Tl3TeCl (C2/m)
functional: LDA
lowest optical phonon at the zone centre (negative if imaginary): 17.05 cm⁻¹

VN2S6 (R3), ε_biax = +0.75% in the (0001) plane
functional: HISS
density of states within about 0.2 eV of the Fermi level: 0.322 states/eV per atom

Mg4RhCu (I422), under +4.5% shear between [110] and [001]
functional: r²SCAN
remark: without LO-TO splitting
highest zone-center phonon frequency: 296 cm-1

TaNi5 (P-62m), uniaxial strain ∥ [0001]: -4.5%, transverse dimensions constant
functional: HSE06
calculated band gap: 0.0 eV

MgNb2Ni3 (P4/mmm)
functional: LDA
density of states within about 0.2 eV of the Fermi level: 0.711 states/eV per atom

orthorhombic gadolinium scandium oxide
functional: TASK
net magnetic moment: 1.4 μB/atom

Pd8Te (I4/mmm)
functional: PET-OMat-S (machine-learned potential)
volume: 16 Å³/atom

Zn2PtO4 (Cmmm)
functional: PBEsol
formation energy: -1.0 eV/atom

Mg3ZnY2Si4 (Fmmm)
functional: HSE06
remark: doubtful: the cell and its end members may not have kept one structure
energy of mixing from Mg2YSi2 and Zn2YSi2 in the P4/mmm structure: 1.500 meV/atom

MoRuIrO6 (P3m1), +0.5% biaxial strain in the (0001) plane
functional: r²SCAN
lattice constant a: 3.498 Å
lattice constant c: 8.275 Å
density: 9.189 g/cm³
mean distance to the nearest neighbour: 2.074 Å
shortest distance from O to its first shell of neighbours: 2.034 Å
longest distance from O to its first shell of neighbours: 2.473 Å

FeSi-type chromium monosilicide
functional: LDA
density of states within about 0.2 eV of the Fermi level: 1.047 states/eV per atom

SbSI (antimony sulphoiodide) (P3m1)
functional: MN12-L
calculated band gap: 1.9 eV
experiment: SbSI (paraelectric orthorhombic Pnma): band gap = 1.89 eV (single crystal, 300 K, optical absorption spectroscopy)

MgCu2HfTe4 (I-42m)
functional: r2SCAN+rVV10
volume: 29 Å³/atom

HfN (P-62m)
functional: WC
volume: 13 Å³/atom
experiment: HfN (Fm-3m): volume = 11.53 Å³/atom (diffraction)

WMoPt2 (Cmmm)
functional: LDA
volume: 15 Å³/atom

BiN2F5 (Immm), under +2.4% shear between [010] and [100]
functional: HSE06+D3(BJ)
calculated band gap: 4.7 eV